Calculations on AlB3As4 (R3m) with MS1 yield a calculated min. direct gap of 1.294 eV.
With r²SCAN+D3(BJ), we obtain for Ge2S2SeTe (Pm) (+0.5% biaxial strain in the (100) plane) a V/N of 23.0 Å^3/atom.
With HSE, we obtain for HgAt (Fm-3m) a V/N of 36.1 Å^3/atom.
Calculations on PtCo3Al4 (P4/mmm) with optB88-vdW yield a V/N of 12.5 Å^3/atom.
Experiment gives Mg0.25Zn0.75Te (alloy, F-43m) a band gap of 2.4 eV (UV-vis-NIR transmittance). Calculations on ordered Mg0.25Zn0.75Te (P3m1) with HSE06@PBE yield a calculated energy band gap of 2.21 eV.
With AM05, we obtain for SnGeGa4Se8 (R3m) a D(E) averaged from about 0.4 eV below to about 0.4 eV above E_F of 0.364 states/eV per atom.
With HSEsol, we obtain for ordered Mn8Si0.5Ge0.5 (C2/m) a V/N of 10.3 Å^3/atom.
With MACE-MPA-0 (machine-learned potential), we obtain for MnAl6Ge2 (P-62m) an elastic modulus C44 of 24.46 GPa, an isotropic Poisson ratio (VRH) of 0.377, a polycrystalline longitudinal sound velocity of 5.064 km/s, a S-wave velocity of the polycrystalline material of 2.252 km/s and a Debye temperature Θ_D from the average sound velocity of 301.1 K.